DFT results

C$_{10}$H$_{8}$As$_{3}$O$_{6}$Nb [C2, no. 5] by GGA-PBEsol → calculated E$_{gap}$ 1.56 eV
MnPd5As [P4/mmm], -3% biaxial strain in the (001) plane, other dimensions held by GGA-PBEsol (remark: not the ground state) → calculated E$_{gap}$ 0.00 eV
Ti$_{2}$PtNiSi$_{2}$ [R3m, no. 160], -1.2% axial strain in the [11-20] direction by LAK → ΔE vs. the undeformed cell 1.583 meV atom⁻¹, uniaxial tensile stress (negative in compression) -2.746 GPa
Ti2MoCN2 [I4mm], at 8 GPa by HSE → calculated E$_{gap}$ 0.00 eV
HfTi$_{2}$PdNi$_{3}$P$_{4}$ [Pm, no. 6] by r²SCAN → avg. 1NN shell distance (P site) 2.440 angstrom
Pb4CdS5 [Immm] by PET-OMat-S (machine-learned potential) → E$_{form}$ -0.53 eV atom⁻¹
TaCoCu$_{4}$ [F-43m, no. 216] by MACE-MPA-0 (machine-learned potential) → softest optical mode frequency at q = 0 (negative if unstable) 76.35 cm-1
Lu$_{3}$CAs [Cmcm, no. 63], in the Sc$_{3}$CAs lattice by r2SCAN+SOC → near-Fermi-level density of states (DOS, window half-width ≈ 0.2 eV) 0.600 states/eV per atom
Cd$_{5}$Hg$_{3}$S$_{8}$ [P3m1, no. 156], P3m1-type order, 12% pairs of dissimilar atoms by TPSS (remark: doubtful: it includes the strain energy of another functional's geometry) → ΔE relative to the P3m1 ordered structure (25% unlike pairs) -0.611 meV atom⁻¹
V [Im-3m], -2% biaxial strain in the (111) plane by MEAM (force field) → V/N 13.7 Å³ per atom; vs expt.: unstrained V (Im-3m): volume 13.83 Å³/atom (diffraction)
MnSTe [P-6m2] by r2SCAN+rVV10 (remark: not the ground state) → E$_{form}$ -0.42 eV atom⁻¹
In$_{2}$Al$_{2}$SeS$_{3}$ [Cm, no. 8], Cm-type order, 40% pairs of dissimilar atoms by MACE-MPA-0 (machine-learned potential) → V/N 28.5 Å³ per atom
GaVO$_{4}$ [Cmcm, no. 63], +1.5% strain along [100], no Poisson relaxation by HSE → calculated minimum vertical band gap 4.909 eV, ΔE vs. the undeformed cell 2.101 meV atom⁻¹, uniaxial tensile stress (negative in compression) 4.124 GPa
RaPtCl$_{6}$ [R-3m, no. 166] by HSE → calculated E$_{gap}$ 3.04 eV
Ca$_{2}$CO$_{4}$ [Pnma, no. 62], in the Ca$_{2}$SiO$_{4}$ lattice by r²SCAN → calculated E$_{gap}$ 3.69 eV
FePtNi$_{14}$ [Amm2, no. 38], (100) biaxial strain, ε$_{∥}$ = -2.25%, ε$_{⊥}$ = 0 by HSE → magnetic moment 0.92 μ_B/atom
AlNbO$_{4}$ [P2$_{1}$2$_{1}$2, no. 18], -1% biaxial strain parallel to (100) by vdW-DF-cx → V/N 10.2 Å³ per atom
Fe$_{4}$NiGa$_{2}$ [R-3m, no. 166] by PET-OMat-S (machine-learned potential) (remark: without LO-TO splitting) → maximum zone-center phonon frequency (no LO-TO splitting) 269 cm-1
LaFeSi3 [I4mm] by MACE-MPA-0 (machine-learned potential) → V/N 17.1 Å³ per atom
moganite (SiO2) [C2/c], +3% uniaxial strain along [100] by r²SCAN → calculated E$_{gap}$ 6.46 eV; vs expt.: unstrained SiO2 (amorphous, fused silica): band gap 9.0 eV (298 K)
hexagonal CdTe by r²SCAN → directionally averaged hole effective mass (harmonic mean) 0.250 mₑ, Hill-averaged shear modulus G$_{H}$ 13.68 GPa, Hill-averaged Young's modulus 36.84 GPa, elastic constant C$_{11}$ 59.28 GPa, elastic constant C$_{12}$ 32.77 GPa; vs expt.: CdTe (F-43m): shear modulus 14 GPa (polycrystal, 298 K); CdTe (zincblende, F-43m): hole mass 0.75 m_e (300 K), Young's modulus 37 GPa
BaAl$_{2}$PbO$_{6}$ [P2$_{1}$/c, no. 14], at a pressure of 2.5 GPa by r²SCAN → calculated E$_{gap}$ 2.36 eV
Y$_{2}$GaInN$_{4}$ [Cmmm, no. 65] by GGA-PBEsol → V/N 13.2 Å³ per atom
CuO [R3m, no. 160] by GGA-PBEsol → 589 nm reflectivity 41.09 %, refractive index at 589 nm 1.149, 589 nm extinction coefficient 1.784, refractive index at 193 nm 1.684, 193 nm extinction coefficient 0.608; vs expt.: CuO (tenorite, C2/c): refractive index 2.63 (at 589 nm, single value given for biaxial crystal)